DFT results

Within DFT (r2SCAN), Y₂Pd₄GeSi₃ (P4̄m2) is found to have a volume per atom of 17.4 Å3/atom. ScNi₄Sn (F4̄3m) was studied in DFT (r2SCAN) (remark: metallic, and in good metals electrons carry most of the heat), where its Wiedemann–Franz estimate of κ_e at T = 300 K equals 14 W/(m K), its K/G equals 2.54, its P-wave velocity V_P equals 5.55 km/s, its transverse elastic wave velocity v_t equals 2.82 km/s, its mean acoustic wave velocity equals 3.16 km/s, its Debye temperature (Θ_D) equals 397 K and its minimum lattice thermal conductivity equals 1.1 W/(m K). matlockite-type barium fluorobromide (P4/nmm) was studied in r2SCAN+rVV10 shifted to the HSE06 gap, where its long-wavelength index of refraction equals 1.77, its high-frequency dielectric constant equals 3.14, its index of refraction at 589 nm equals 1.80, its Δn (long-wavelength limit) equals 0.015, its birefringence at 589 nm equals 0.016 and its constringence equals 45. Experimentally, BaBrF (P4/nmm) has a refractive index of 1.724 (powder, at 589 nm, along c, grain immersion in white light). NpSnCl₆ (R3̄) was studied in r2SCAN+rVV10, where its effective valence band density of states (300 K) equals 4.2e+19 cm^-3, its energy separation to the next valence band of the same spin equals 0.40 eV and its separation of the valence-band edges of the two spin channels equals 0.29 eV. Within r2SCAN+rVV10, Ba2Ag2HfSe5 (C2/m) is found to have an electron density-of-states effective mass of 0.66 mₑ, a N_c at 300 K of 1.4e+19 cm^-3, a splitting between the lowest and second-lowest conduction bands of 1.34 eV, a hole eff. mass of 0.44 mₑ, a DOS effective mass m*_DOS (holes) of 0.53 mₑ and an effective valence band density of states (300 K) of 9.8e+18 cm^-3. BaAg₃Si (I4mm) was studied in DFT (r2SCAN), where its ε′(633 nm) equals -0.99 and its imaginary part of the dielectric constant at a wavelength of 633 nm equals 22. Within r2SCAN+rVV10, K₄US₅ (I4) is found to have a ΔE(VB1–VB2) of 0.36 eV. La₄RhGe₃ (Pmm2) was studied in DFT (r2SCAN), where its mean La Bader volume equals 24.8 Å3, its mean Rh Bader volume equals 25.8 Å3 and its mean Ge Bader volume equals 28.1 Å3. CaPdAgSn (F4̄3m) was studied in DFT (r2SCAN), where its mean Ca Bader volume equals 12.5 Å3, its mean Pd Bader volume equals 22.9 Å3, its mean Ag Bader volume equals 21.4 Å3 and its mean Sn Bader volume equals 23.9 Å3. Within DFT (r2SCAN), Y₂Zn₃In (Fmmm) is found to have a plasma energy of 3.89 eV, an RMS Fermi velocity of 4.94 ×10⁵ m/s, a product of electrical resistivity ρ and carrier mean free path λ of 17.5 ×10⁻¹⁶ Ω m², a smallest intraband plasma frequency of 3.62 eV, an ω_p,max of 4.14 eV and a resistivity scaling figure of merit ρλ for the best axis of 16.1 ×10⁻¹⁶ Ω m². Y₃Cu₂Zn₇ (R3̄m) was studied in DFT (r2SCAN), where its incompressibility equals 87 GPa. Within r2SCAN+rVV10, C2H8Cl3CuN (P-1) is found to have a C44 of 11.1 GPa, a C55 of 8.1 GPa, a C66 of 10.3 GPa, a C14 of -2.9 GPa, a C15 of 0.3 GPa and a C16 of -1.4 GPa. Within DFT (r2SCAN), SrCaAgIn (F-43m) is found to have a volume per atom of 29.3 Å3/atom. WMoSe₂S₂ (P6̄m2) was studied in r2SCAN+rVV10, where its m_e* equals 0.44 mₑ. Y12Co6Ge (Im-3) was studied in DFT (r2SCAN), where its formation enthalpy equals -0.16 eV per atom. SrMg₃In₉ (C2/m) was studied in DFT (r2SCAN), where its width of the photon-energy range with hyperbolic dispersion equals 0.00 eV and its average interband ε₂ between 800 and 2500 nm equals 72.